Calculated properties

| Crystal | Space group | System | Method | Remark | Result | experimental value |
|---|---|---|---|---|---|---|
| YTiO₃ (yttrium titanium oxide) | Pnma | - | r2SCAN+U | - | bulk modulus 144 GPa | YTiO3 (orthorhombic perovskite (GdFeO3 type), Pnma): bulk modulus 163 GPa (295 K, synchrotron powder XRD in diamond-anvil cell) |
| Sb6Te2Se | P-3m1 | - | r2SCAN+rVV10 | - | net moment 0.00 μB/atom | - |
| hexagonal Mn₃Ge | - | - | r2SCAN | - | gain of a non-collinear order over the lowest collinear one 113.2 meV per magnetic atom; gain of a non-collinear order with the crystal held 117.4 meV per magnetic atom; gain of a non-coplanar order over the lowest flat or collinear one 0.0 meV per magnetic atom; gain of the lowest order found, collinear or not, over the try's own 113.2 meV per magnetic atom; angle between the nearest spins that lie on no one line 120 °; net moment per magnetic atom with spins free to turn 0.00 μB | - |
| LiYF4 | I41/amd | temperature: 300 | HSE06 | - | lattice thermal conductivity in its best direction at 300 K by the Boltzmann equation in HSE06 4.90 W/(m K); mean lattice thermal conductivity with one isotope of each element at 300 K by the Boltzmann equation in HSE06 4.61 W/(m K); share of the heat-carrying phonons' scattering that is by four-phonon collisions at 300 K by the Boltzmann equation in HSE06 20.0 %; free path beyond which half of the heat is carried at 300 K by the Boltzmann equation in HSE06 20.8 nm; lattice thermal conductivity along a at 300 K by the Boltzmann equation in HSE06 4.90 W/(m K); lattice thermal conductivity along b at 300 K by the Boltzmann equation in HSE06 4.90 W/(m K) | LiYF4 (I41/a): thermal conductivity 5.3 W/(m K) (in the basal plane, 300 K) |
| N2 S1 Th2 | P-3m1 | - | HSE06 | - | calculated least direct gap 2.59 eV; calculated band gap with spin-orbit coupling 2.32 eV; density 9.07 g/cm³; energy above competing phases -294 meV/atom | density 9.04 g/cm³ (Ce2O2S type, X-ray density, X-ray diffraction) |
| ordered BeTe₀.₅Se₀.₅ | I-42d | - | at 0 K, r2SCAN | - | largest clamped Pockels coefficient r 0.41 pm/V; largest clamped n³r over the permittivity along the field 0.82 pm/V; clamped n³r in the best direction 6.6 pm/V | - |
| F6 Hg3 Sn1 Te2 | P-3m1 | - | HSE06+D3 | - | energy of formation -1.58 eV/atom | - |
| Zr₂Se₃ (zirconium selenide) | R-3 | - | r2SCAN+rVV10 | - | spin polarisation of the current, negative for the minority spin 0.00 %; root-mean-square Fermi velocity 4.27 10⁵ m/s; lowest plasma frequency of any direction 1.21 eV; resistivity times mean free path 27.8 10⁻¹⁶ Ω m²; resistivity times mean free path, along the best axis 20.0 10⁻¹⁶ Ω m²; resistivity times mean free path, along the worst axis 126.2 10⁻¹⁶ Ω m² | - |
| β-NaFeO2-type LiFeO₂ | - | - | r2SCAN+U | - | volume 11.0 Å³/atom | - |
| D03 Fe₃Co | Fm-3m | - | PBEsol | - | mean spin polarisation of a current that phonons alone scatter 75 %; largest spin polarisation along any direction of a current that phonons alone scatter 75 %; size of the mean spin polarisation of a current that phonons alone scatter 75 %; phonon-limited resistivity at 300 K along the best direction 5.67 μΩ cm | - |
| ZrW₃O₈ (zirconium tungsten oxide) | Pm-3m | - | r2SCAN+U | - | calculated least direct gap 2.52 eV | - |
| B1 H1 O2 | Cc | - | r2SCAN | - | shear modulus 78 GPa; Young's modulus 173 GPa | - |
| TbCu₄Au intermetallic | F-43m | - | r2SCAN | - | ratio of the second-greatest to the greatest of the three principal plasma energies 1; share of sunlight that a flat surface absorbs 39 %; transmittance of daylight through a film 10 nm thick 23 %; plasmonic quality −ε1/ε2 at 633 nm 0.00; reflectance at 633 nm 39 %; contrast of the reflectance between polarisations at 633 nm 0 points | - |
| FeCoPt intermetallic | I4mm | - | r2SCAN | - | density 13.27 g/cm³; energy above competing phases 64 meV/atom; cohesive energy 5.23 eV/atom; states at Fermi level 0.54 per eV per atom | - |
| ScAl₇As (scandium aluminum arsenide) | P4/nmm | spin-orbit: if heavy | r2SCAN | - | phonon-limited resistivity at 300 K along the best direction in r2SCAN, with any correction for spin-orbit coupling 5.46 μΩ cm; ratio of the highest to the lowest resistivity by direction in r2SCAN, with any correction for spin-orbit coupling 4.85; phonon-limited resistivity at 77 K by Ziman's formula in r2SCAN, with any correction for spin-orbit coupling 0.83 μΩ cm; rise of the phonon-limited resistivity with temperature at 300 K in r2SCAN, with any correction for spin-orbit coupling 0.390 % per K; Drude lifetime of the electrons at 300 K in r2SCAN, with any correction for spin-orbit coupling 12.5 fs; plasma energy in r2SCAN, with any correction for spin-orbit coupling 7.27 eV | - |
| Al2H3F3 | R32 | (10-11) surface | r2SCAN | - | surface energy 0.67 J/m2 | - |
| LiGaSi2SeS | P-3m1 | - | r2SCAN+rVV10 with independent particles and HSE06's gap | - | spread of the onset of absorption between polarisations 0.42 eV; electronic permittivity by independent particles 7.37; limiting solar efficiency of a film 500 nm thick 9.6 %; absorption coefficient at 589 nm 0.25 per μm | - |
| dimorphite (As₄S₃) | - | - | r2SCAN+rVV10 | - | volume 26.5 Å³/atom | volume 26.28 Å³/atom (diffraction) |
| Zn3TiGe2N6 | Pna21 | (210) surface | r2SCAN | may be polar | surface energy 1.84 J/m2 | - |
| KGa₅SnP₆ (potassium gallium tin phosphide) | P3m1 | (11-22) slab | r2SCAN | may be polar | surface energy 0.82 J/m2 | - |
| ZrSnTe₃ (zirconium tin telluride) | Fddd | temperature: 600, bands: hse06, carriers: holes, doping: 19 | r2SCAN's bands fitted to HSE06's (with spin-orbit coupling) | - | band gap of the bands used, in HSE06 with spin-orbit coupling 0.94 eV | - |
| K₂Na₆PdGa intermetallic | P4/nmm | - | r2SCAN | - | mean ε2 of the transitions between bands from 800 to 2500 nm 9.0; mean absorption of a small sphere in water from 700 to 1350 nm 3.6 μm² per μm³; mean absorption of a small sphere in water from 400 to 700 nm 124.2 μm² per μm³ | - |
| Al1 S1 Si8 | P-3m1 | - | rev-vdW-DF2 | - | energy of formation -0.18 eV/atom | - |
| Ge1 In2 Te3 | Immm | - | r2SCAN, for the best-conducting or the mean polarisation | above a zero of ε1 at 1.68 eV that is too damped to count | energy of the lowest plasmon for the best-conducting or the mean polarisation 14.53 eV | - |